compound  space group  case  experiment  theory  remark  result
hexagonal NaZnP  No. 194  substitutional Ga on the Zn site (Ga_{Zn}), site fraction 1/8  -  HSE06  doubtful: a missing or small moment may come from starting with too little spin, or none  computed widest gap in the density of states around EF 1.358 eV; net magnetic moment of the simulation cell (spin only) 0.000 μ_B; highest spin magnetic moment among all atomic sites 0.000 μ_B
enargite-type Cu3PSe4  -  substitutional Hg on the Cu site (Hg_{Cu}) (site 1 of 2), site fraction 1/12  undoped Cu3PSe4 (Pmn21): band gap = 1.35 eV (optical band gap)  HSE06  -  computed widest gap in the density of states around EF 0.655 eV; computed energy gap between occupied and unoccupied states 0.000 eV
2H-YCuO2  -  -  YCuO2 (phase not stated): optical gap = 3.5 eV  vdW-DF-cx  -  computed widest gap in the density of states around EF 2.740 eV; computed energy gap between occupied and unoccupied states 2.740 eV
trigonal Pb2CdSeTe2  No. 164  neutral Te-on-Pb antisite (Te_{Pb}), supercell size: 24 atoms  -  HSE06  -  computed widest gap in the density of states around EF 0.628 eV; computed energy gap between occupied and unoccupied states 0.628 eV
α-PbO2-type GeO2  -  -  GeO2 (rutile, P42/mnm): band gap = 4.68 eV  WC  -  computed widest gap in the density of states around EF 2.077 eV; computed energy gap between occupied and unoccupied states 2.077 eV
Ba2In2O5  C2/c  -  Ba2In2O5 (Ima2): optical gap = 2.94 eV (at an unstated temperature, by diffuse reflectance spectroscopy, on a polycrystal)  HSE06  -  computed widest gap in the density of states around EF 2.082 eV; computed energy gap between occupied and unoccupied states 2.082 eV
CdHg2Zn3S6  P3m1  neutral S vacancy (next to 1 Hg and 3 Zn), 48-atom cell  -  r2SCAN  -  computed widest gap in the density of states around EF 0.965 eV; computed energy gap between occupied and unoccupied states 0.965 eV
rhombohedral LaBiAl2O6  No. 146  neutral O vacancy (V_{O}) (site 2 of 2), supercell size: 40 atoms  -  PBEsol  doubtful  computed widest gap in the density of states around EF 1.432 eV
hexagonal La3YO6  No. 187  substitutional F on the O site (F_{O}), site fraction 1/18  -  HSE06  -  computed widest gap in the density of states around EF 2.768 eV; computed energy gap between occupied and unoccupied states 0.000 eV
rhombohedral In7P3As4  No. 146  substitutional Ge on the As site (Ge_{As}) (site 2 of 2), site fraction 1/8  -  HSE06  -  computed widest gap in the density of states around EF 0.566 eV; computed energy gap between occupied and unoccupied states 0.000 eV
α-Si3N4  No. 159  substitutional Au on the Si site (Au_{Si}) (site 2 of 2), site fraction 1/12  undoped Si3N4 (P31c): optical gap = 5.6 eV (powder, diffuse reflectance edge)  HSE06  -  computed widest gap in the density of states around EF 1.902 eV; computed energy gap between occupied and unoccupied states 0.000 eV; net magnetic moment of the simulation cell (spin only) 1 μ_B; highest spin magnetic moment among all atomic sites 0.419 μ_B
tetragonal Ag2CuAsS4  No. 82  substitutional Ca on the Ag site (Ca_{Ag}) (site 1 of 2), site fraction 1/10  -  HSE06  -  computed widest gap in the density of states around EF 1.127 eV; computed energy gap between occupied and unoccupied states 0.000 eV
CdZn3S3Se  P3m1  Hg substituting for Cd (next to 4 S), 1 in 8  -  HSE06  -  computed widest gap in the density of states around EF 1.711 eV; computed energy gap between occupied and unoccupied states 1.711 eV
monoclinic SrTaNO2  No. 6  neutral Ta vacancy (V_{Ta}) (next to 3 N and 3 O), supercell size: 30 atoms  undoped SrTaNO2 (tetragonal perovskite, I4/mcm): band gap = 2.1 eV (powder, diffuse reflectance)  HSE06  -  computed widest gap in the density of states around EF 1.439 eV; computed energy gap between occupied and unoccupied states 1.439 eV; net magnetic moment of the simulation cell (spin only) 1 μ_B; highest spin magnetic moment among all atomic sites 0.331 μ_B
monoclinic In3Al3PAs5  No. 6  substitutional Mg on the Al site (Mg_{Al}) (next to 3 As and 1 P), site fraction 1/6  -  PBEsol  -  computed widest gap in the density of states around EF 0.587 eV; computed energy gap between occupied and unoccupied states 0.000 eV
monazite-type CaSeO4  P21/c  N substituting for O (site 4 of 4), 1 in 16  -  HSE06  -  computed widest gap in the density of states around EF 2.886 eV; computed energy gap between occupied and unoccupied states 2.886 eV; net magnetic moment of the simulation cell (spin only) 1 μ_B; highest spin magnetic moment among all atomic sites 0.630 μ_B
Sr4SSe3  P2/c  Sb substituting for Se (site 3 of 3), 1 in 12  -  evGW0@r2SCAN  doubtful  computed widest gap in the density of states around EF 1.313 eV
YGa6AlN8  P-42m  -  -  optPBE-vdW  -  computed widest gap in the density of states around EF 1.803 eV; computed energy gap between occupied and unoccupied states 1.803 eV
orthorhombic RbCu2I3  No. 62  substitutional Tl on the Rb site (Tl_{Rb}), site fraction 1/8  -  HSE06  -  computed widest gap in the density of states around EF 3.584 eV; computed energy gap between occupied and unoccupied states 3.584 eV
rhombohedral La4Zr3O12  No. 148  substitutional Cl on the O site (Cl_{O}) (4-fold site), site fraction 1/24  -  PBEsol  doubtful: the moment doesn't fit the electron count, so bands are partly filled on this k-mesh  computed widest gap in the density of states around EF 3.834 eV; computed energy gap between occupied and unoccupied states 0.000 eV
orthorhombic NaGaCl4  No. 19  substitutional Cd on the Na site (Cd_{Na}), site fraction 1/4  -  HSE06  doubtful: the run may have ended in a false, metastable or unconverged electronic or spin state  computed widest gap in the density of states around EF 3.599 eV; computed energy gap between occupied and unoccupied states 0.000 eV; net magnetic moment of the simulation cell (spin only) 0.333 μ_B; highest spin magnetic moment among all atomic sites 0.161 μ_B
tetragonal KNa4CuO2Se  No. 123  -  -  DD-RSH-CAM  -  computed widest gap in the density of states around EF 3.923 eV; computed energy gap between occupied and unoccupied states 3.923 eV
monoclinic Ga2Al4P3As3  No. 8  substitutional N on the P site (N_{P}) (site 3 of 3), site fraction 1/6  -  HSE06  -  computed widest gap in the density of states around EF 0.937 eV; computed energy gap between occupied and unoccupied states 0.937 eV
ilmenite CdSnO3  -  substitutional P on the Cd site (P_{Cd}), site fraction 1/8  undoped CdSnO3 (ilmenite, R-3): band gap = 3.07 eV  HSE06  doubtful  computed widest gap in the density of states around EF 1.434 eV